Calculated properties

PBEsol run on alpha-Ti (P6_3/mmc) finished: density = 4.763 g/cm^3, nearest-neighbor distance averaged over all atoms = 2.840 Å, a = 2.897 Å, c-axis lattice parameter = 4.591 Å, ⟨d⟩ from the Ti site to its 12 NNs = 2.869 Å [experiment: density 4.51 g/cm³ (α, hexagonal close-packed, 298 K), a = 2.95, c = 4.65 Å (α (hcp))]
PBE run on SnOHCl (Pmm2) finished: density = 3.905 g/cm^3, nearest-neighbor distance averaged over all atoms = 1.812 Å, a = 3.518 Å, b = 3.844 Å, c-axis lattice parameter = 5.383 Å, ⟨d⟩ from the Sn site to its 6 NNs = 2.687 Å
PBEsol run on PbCd2S2Se (P3m1) finished: density = 5.611 g/cm^3, nearest-neighbor distance averaged over all atoms = 2.601 Å, a = 4.169 Å, c-axis lattice parameter = 11.31 Å, ⟨d⟩ from the Pb site to its 4 NNs = 2.897 Å
PBE run on Sn2Pb3Si3 (P3m1) finished: density = 6.099 g/cm^3, nearest-neighbor distance averaged over all atoms = 2.688 Å, a = 4.416 Å, c-axis lattice parameter = 15.21 Å, ⟨d⟩ from the Pb site to its 4 NNs = 2.857 Å
PBE run on SrAl3Ga (Cmmm) finished: density = 3.604 g/cm^3, nearest-neighbor distance averaged over all atoms = 2.781 Å, a = 6.260 Å, b = 11.18 Å, c-axis lattice parameter = 6.274 Å
PBEsol run on WCo2 (I4/mmm) (remark: doubtful) finished: density = 13.98 g/cm^3
PBE run on SrPdO2 (P4/mmm) finished: density = 6.419 g/cm^3, nearest-neighbor distance averaged over all atoms = 2.210 Å, a = 4.101 Å, c-axis lattice parameter = 3.477 Å, ⟨d⟩ from the Sr site to its 4 NNs = 2.688 Å
PBE run on Pb2HfSnS6 (Pmm2) finished: density = 5.463 g/cm^3, nearest-neighbor distance averaged over all atoms = 2.526 Å, a = 4.837 Å, b = 9.347 Å, c-axis lattice parameter = 6.077 Å, ⟨d⟩ from the Sn site to its 5 NNs = 2.533 Å
PBEsol run on AuPdNi2 (I-4m2) (remark: doubtful) finished: density = 13.25 g/cm^3
LDA run on Ta3VO10 (Pm) finished: density = 6.876 g/cm^3, nearest-neighbor distance averaged over all atoms = 1.849 Å, a = 3.845 Å, b = 3.753 Å, c-axis lattice parameter = 12.62 Å, conventional unit cell angle β = 90.30 °
PBE run on NbP (P6_3/mmc) finished: density = 6.336 g/cm^3, nearest-neighbor distance averaged over all atoms = 2.541 Å, a = 3.438 Å, c-axis lattice parameter = 6.342 Å, ⟨d⟩ from the P site to its 6 NNs = 2.541 Å [experiment: NbP (tetragonal, I41md): density 6.5 g/cm³ (298 K)]
PBE run on AuAg (Pm-3m) finished: density = 14.07 g/cm^3, nearest-neighbor distance averaged over all atoms = 2.859 Å, a = 3.301 Å, shortest interatomic distance involving Au = 2.859 Å
LDA run on Cr2Ti2C3Si (P3m1) finished: density = 5.461 g/cm^3, nearest-neighbor distance averaged over all atoms = 2.087 Å, a = 2.931 Å, c-axis lattice parameter = 21.56 Å, d_avg (Ti site to first-shell neighbours) = 2.072 Å
PBEsol run on Na4Au2CTe (Amm2) finished: density = 5.510 g/cm^3, nearest-neighbor distance averaged over all atoms = 2.479 Å, a = 6.975 Å, b = 9.014 Å, c-axis lattice parameter = 5.997 Å, ⟨d⟩ from the Te site to its 6 NNs = 2.931 Å
rev-vdW-DF2 run on PbGeH8 (Amm2) finished: density = 4.583 g/cm^3, nearest-neighbor distance averaged over all atoms = 1.113 Å, a = 4.516 Å, b = 4.112 Å, c-axis lattice parameter = 11.24 Å, d_avg (Ge site to first-shell neighbours) = 2.454 Å
r2SCAN run on Ca2SeTe (R3m) finished: density = 2.998 g/cm^3, nearest-neighbor distance averaged over all atoms = 2.903 Å, a = 4.804 Å, c-axis lattice parameter = 23.84 Å, ⟨d⟩ from the Ca site to its 4 NNs = 2.958 Å
PBEsol run on MgCdGe2O4 (R3m) finished: density = 5.164 g/cm^3, nearest-neighbor distance averaged over all atoms = 2.034 Å, a = 3.397 Å, c-axis lattice parameter = 33.39 Å, ⟨d⟩ from the Ge site to its 4 NNs = 2.174 Å
PBEsol run on InGa3B2P6 (P3m1) finished: density = 4.114 g/cm^3, nearest-neighbor distance averaged over all atoms = 2.179 Å, a = 3.654 Å, c-axis lattice parameter = 18.55 Å, d_avg (P site to first-shell neighbours) = 2.242 Å
PBE run on wurtzite GaAs finished: density = 5.008 g/cm^3, nearest-neighbor distance averaged over all atoms = 2.494 Å, a = 4.066 Å, c-axis lattice parameter = 6.698 Å, ⟨d⟩ from the Ga site to its 4 NNs = 2.497 Å [experiment: a = 3.989, c = 6.564 Å (powder); GaAs (cubic, F-43m): density 5.32 g/cm³ (298 K)]
PBEsol run on Sr2TiSnO6 (Fm-3m) finished: density = 5.764 g/cm^3, nearest-neighbor distance averaged over all atoms = 2.126 Å, a = 7.961 Å, ⟨d⟩ from the Sr site to its 12 NNs = 2.815 Å
PBEsol run on LaPtSn (P-62m) finished: density = 10.83 g/cm^3, nearest-neighbor distance averaged over all atoms = 2.929 Å, a = 7.592 Å, c-axis lattice parameter = 4.173 Å, ⟨d⟩ from the Pt site to its 9 NNs = 2.996 Å [experiment: a = 7.626, c = 4.186 Å (Guinier X-ray powder diffraction)]
PBE run on purple gold (AuAl2) finished: density = 7.496 g/cm^3, nearest-neighbor distance averaged over all atoms = 2.623 Å, a = 6.058 Å, ⟨d⟩ from the Al site to its 4 NNs = 2.623 Å [experiment: density 7.71 g/cm³ (fcc, X-ray density from lattice constant), a = 5.99 Å (C1 (fluorite or antifluorite type))]
PBE run on InLiO (P4/mmm) finished: density = 5.519 g/cm^3, nearest-neighbor distance averaged over all atoms = 2.181 Å, a = 3.030 Å, c-axis lattice parameter = 4.515 Å, ⟨d⟩ from the Li site to its 4 NNs = 2.142 Å
PBEsol run on PtCo2Ge6 (Immm) finished: density = 8.804 g/cm^3, nearest-neighbor distance averaged over all atoms = 2.447 Å, a = 4.023 Å, b = 5.806 Å, c-axis lattice parameter = 12.09 Å, d_avg (Ge site to first-shell neighbours) = 2.699 Å